Cs2CaCl2I2 (space group I4/mmm), +3% uniaxial strain along [100], other dimensions held by r2SCAN (remark: without LO-TO splitting) → top zone-centre optical mode 235 1/cm
Ti4NO (space group P2/m) by r2SCAN → ΔH_f -1.7 eV per atom
HgSb2Se2Cl2 (space group C2/m), +2.4% biaxial strain in the (001) plane by PET-OMAD-S+D3(BJ) (machine-learned potential) → average volume per atom 26 Å³/atom
Cs3K2AgSb2 (space group R-3m) by rVV10 → calculated energy gap 0.9 eV
HgZn3SeTe3 (space group R3m), in the HgZn3STe3 lattice by SevenNet-l3i5 (machine-learned potential) (remark: without LO-TO splitting) → top zone-centre optical mode 199 1/cm
SrMg2N2 (space group P-3m1) by r2SCAN → lowest Γ-point phonon frequency excluding acoustic modes (imaginary reported as negative) 139.9 1/cm, average lattice thermal conductivity at 300 K 11.47 W/(m K), lattice thermal conductivity perpendicular to the c axis at 300 K 12.87 W/(m K), c-axis κ_lat at 300 K 8.686 W/(m K), isotopically pure lattice thermal conductivity κ_pure at 300 K, averaged over x, y and z 11.67 W/(m K)
Ga6N2P2SbAs (space group P1) by LDA → average DOS within approximately ±0.4 eV of the Fermi level 0.070 states/eV per atom
InAlTe3 (space group C2/m) by LDA → average volume per atom 31 Å³/atom
MnCo2Ge (space group Fm-3m), at 5 GPa by PBEsol+DMFT → calculated energy gap 0.0 eV [expt.: MnCo2Ge (L21 Heusler, Fm-3m) at ambient pressure: band gap 0 eV (metallic, no gap)]
Mn2FePt9 (space group P-3m1) by r2SCAN → average DOS within approximately ±0.4 eV of the Fermi level 0.630 states/eV per atom, spin polarization near E_F 10.16 %, polycrystalline shear modulus in the Voigt-Reuss-Hill approximation 94.16 GPa, Hill-averaged Young's modulus 249.3 GPa, second-order elastic constant C11 380.7 GPa, second-order elastic constant C12 173.6 GPa
In2CdF4 (space group I4/mmm), biaxially strained by +1.2% in the (001) plane by rVV10 → elastic strain energy 1.463 meV per atom, ⟨σ_∥⟩ (tension positive) 1.108 GPa
In2AlNSb2 (space group P3m1) by r2SCAN → average volume per atom 26 Å³/atom
CuInSiO4 (space group Imma) by PBEsol → bulk elastic modulus 140 GPa
BaMnSO (space group P2_1/m), biaxially strained by +2% in the (010) plane by PBEsol (remark: doubtful: it relaxed to a cell whose proportions differ from the given one's by over 8%) → maximum phonon frequency at Γ (simulation cell) 625.3 1/cm, maximum site-projected spin moment 3.481 μ_B, elastic strain energy 7.046 meV per atom, ⟨σ_∥⟩ (tension positive) 2.832 GPa
Ba2Sr3Pd (space group Immm) by HSE06 → Θ_D (elastic) 138.4 K
bismite (Bi2O3), biaxially strained by +1.6% in the (001) plane by CHGNet 0.3.0+D3(BJ) (machine-learned potential) (remark: doubtful: it relaxed to a cell whose proportions differ from the given one's by over 8%) → elastic strain energy 2.157 meV per atom, ⟨σ_∥⟩ (tension positive) 1.268 GPa
Zn2HgGe3As6 (space group C2) by r2SCAN (remark: without LO-TO splitting) → top zone-centre optical mode 277 1/cm
NaICl2 (space group P63/mmc) by HSE06 (remark: without LO-TO splitting) → top zone-centre optical mode 292 1/cm
Rb2MgGeTe4 (space group I-42m), +1.6% biaxial strain in the (100) plane by PBEsol (remark: doubtful) → average electronic part of the relative permittivity 6.876, direction-averaged n(0) 2.622
TiPtZn (space group Cmcm) by PBEsol → bulk elastic modulus 175 GPa
Zr3PdPt2Zn3In3 (space group Imm2) by WC (remark: doubtful: it includes the strain energy of another functional's geometry) → ΔH_f -0.5 eV per atom
Ga4TeS3 (space group P3m1), biaxially strained by -0.75% in the (0001) plane by vdW-DF2 → elastic strain energy 0.968 meV per atom, ⟨σ_∥⟩ (tension positive) -0.691 GPa
Mg3Cd2ZnTe6 (space group P-4m2) by PBEsol → ΔH_f -0.6 eV per atom
Cs2S (space group Fm-3m) by HSE06 → lattice parameter along the a axis 8.170 Å, density ρ 3.628 g cm⁻³, mean nearest-neighbor separation 3.538 Å [expt.: Cs2S (Pnma): density 4.19 g/cm³ (direct density measurement)]